Calculated properties

When a sheet of 3R-NbSe2 (R3m) (2 layers) is calculated with DFT-LDA (remark: doubtful: the k-mesh, or the interpolation on it, may be too coarse), the DOS near EF (about ±0.2 eV) is 0.874 states/eV per atom.

When N3Ta2W (R32) is calculated with r2SCAN meta-GGA (remark: doubtful: it includes the strain energy of another functional's geometry), the energy of mixing ΔE_mix (reference states: WN and TaN, both in space group P-6m2) is -11.84 meV/atom.

When a Nb substitutional on Ta (NbTa) in MoS4Ta (P-6m2) (substitution level 1/4) is calculated with PBE+D3(BJ), the unit-cell parameter a is 3.227 Å, the c-axis lattice parameter is 11.99 Å, the mean dopant–neighbour distance over the 6 closest atoms is 2.453 Å and the ΔV/V (per-atom volumes) is -0.135 %.

We ran rev-vdW-DF2 on Se4TaW (P-6m2) and found that its unit-cell parameter a is 3.376 Å and its c-axis lattice parameter is 12.97 Å.

When As substituting for Si (site 2 of 7) in Sn5Si7 (Cm) (14.3% As) is calculated with r2SCAN meta-GGA, the unit-cell parameter a is 18.04 Å, the lattice parameter b is 4.217 Å, the c-axis lattice parameter is 8.458 Å, the mean dopant–neighbour distance over the 4 closest atoms is 2.694 Å and the ΔV/V (per-atom volumes) is 1.512 %.

As measured, bulk GaInS3 (P61) has a band gap of 2.73 eV (imaging spectroscopic ellipsometry). We ran WC on the GaInS3(11-20) surface (R3c) (12.7 Å slab) (remark: doubtful: the cells may differ in a second way, such as a distortion that only some of them made, so their differences needn't come from the stated change) and found that its computed direct band gap is 1.378 eV.

When Cd2HgSeTe2 (P3m1) is calculated with GGA-PBEsol, the volume per atom is 32 Å3/atom.

When a neutral S vacancy (Vac_S) (site 4 of 4) in NbS8VW2 (Pmm2) (supercell size: 24 atoms, reference: pure elements) is calculated with PBE+D3(BJ), the energy of formation is 2.1 eV.

When the CdPbSeTe(11-20) surface (R3m) (8.5 Å slab) is calculated with r2SCAN+rVV10, the computed direct band gap is 1.595 eV.

When Sc4ZrTi2O12 (R-3) is calculated with rigid-ion Morse (force field), the bulk modulus is 219 GPa.

When InY2 (P6_3/mmc) is calculated with GGA-PBEsol, the computed E_gap is 0.0 eV.

When the (110) surface of Li2VO2F (C2/m) (7.9 Å film) is calculated with DFT-LDA (remark: doubtful: it includes the strain energy of another functional's geometry), the surface formation energy is 1.4 J/m2.

We ran GGA-PBEsol on a neutral S vacancy (VS) (site 3 of 5) in Cd3Mg3S5Se (P3m1) (36 atoms/cell) and found that its average outward movement of the atoms coordinating the defect site is -0.117 Å and its maximum host-atom displacement is 1.143 Å.

When As3Li4PZn4 (P-43m) is calculated with SCAN, the volume per atom is 17 Å3/atom.

When AlInO6Sc2 (R3) is calculated with SevenNet-l3i5 (machine-learned potential), the polycrystalline shear modulus in the Voigt-Reuss-Hill approximation is 80.16 GPa, the isotropic Young's modulus in the Voigt–Reuss–Hill (VRH) scheme is 208.1 GPa, the maximum zone-centre vibrational frequency of the computational cell is 643.4 cm⁻¹, the energy of mixing ΔE_mix (reference states: InScO3 and AlScO3, both in space group R32) is -3.496 meV/atom, the νH is 0.298 and the longitudinal sound speed in the polycrystalline material is 7.618 km s⁻¹.

When a neutral W vacancy (VW) in a sheet of WTe2 (tungsten(IV) telluride) (36 atoms/cell) is calculated with DFT-LDA, the computed largest energy gap near the Fermi level is 0.454 eV and the computed energy gap between occupied and unoccupied states is 0.000 eV.

We ran r2SCAN meta-GGA on Cd2Mg3S8Zn3 (Cmm2) and found that its volume per atom is 22 Å3/atom.

When a (110) film of AgNi (approximately 8 Å thick) is calculated with GGA-PBEsol, the unit-cell parameter a is 2.996 Å, the lattice parameter b is 4.237 Å, the average nearest-neighbour interatomic distance is 2.562 Å and the geometric thickness (center to center of the outermost atoms) is 6.972 Å.

We ran r2SCAN+D3(BJ) on C3GeSi4 (P-43m) (remark: doubtful) and found that its DOS near EF (about ±0.4 eV) is 0.090 states/eV per atom.

When IrLaSi3 (I4mm) is calculated with r2SCAN meta-GGA, the DOS near EF (about ±0.4 eV) is 0.285 states/eV per atom.

We ran r2SCAN meta-GGA on a sheet of WS2 (tungsten(IV) sulfide) and found that its electron affinity χ is 4.0 eV.

We ran DFT-LDA on a Bi substitutional on Si (BiSi) in Ag2O6SiTe (R3) (substitution level 1/4) and found that its mean dopant–neighbour distance over the 6 closest atoms is 2.304 Å and its ΔV/V (per-atom volumes) is 2.911 %.

When SiGe2N4 (Fd-3m) is calculated with WC (remark: doubtful: it includes the strain energy of another functional's geometry), the energy of mixing ΔE_mix (reference states: Ge3N4 and Si3N4, both in space group Fd-3m) is 82.78 meV/atom.

When a neutral Cs vacancy in rock-salt CsCl (Fm-3m) (32-atom cell, Cs-rich) is calculated with MACE-MPA-0 (machine-learned potential), the energy of formation is 2.9 eV.

When AlNi (Pm-3m) is measured, the density is 6.05 g/cm³. We ran GGA-PBE on AlNi (C2/m) and found that its ρ is 5.734 g/cm3, its average nearest-neighbour interatomic distance is 2.478 Å, its unit-cell parameter a is 4.622 Å, its lattice parameter b is 7.638 Å, its c-axis lattice parameter is 4.672 Å and its lattice angle β of the conventional cell is 115.5 deg.

When a (110) film of YAuPb (about 10 Å thick, with Cd for the outermost Au) is calculated with GGA-PBEsol, the average nearest-neighbour interatomic distance is 2.906 Å, the geometric thickness (center to center of the outermost atoms) is 8.118 Å and the separation between a replacement atom and the closest atom in the rest of the thin film is 2.922 Å.

When HfNb3O8 (Pmmm) is calculated with r2SCAN meta-GGA (remark: doubtful: it includes the strain energy of another functional's geometry), the enthalpy of formation is -2.9 eV per atom.

We ran DFT-LDA on a (0001) film of AuAg3 (about 10 Å thick, with In for the outermost Ag) and found that its E_vac − EF is 4.3 eV.

When Bi2SSb2Se4Te (Cm) is calculated with rVV10 (remark: doubtful: it includes the strain energy of another functional's geometry), the enthalpy of formation is -0.3 eV per atom.

When YSc2In2N5 (C2/m) is calculated with SevenNet-l3i5+D3(BJ) (machine-learned potential), the bulk modulus is 181 GPa.

When a sheet of GaIn3Se4 is calculated with GGA-PBEsol, the mean in-plane stiffness (2D Young's modulus) is 53.59 N/m and the mixing energy relative to isostructural InSe and GaSe sheets is 13.09 meV/atom.

When a sheet of CdCl4Mg (C2/m) (2L) is calculated with PBEsol+D3(BJ), the computed direct band gap is 3.952 eV.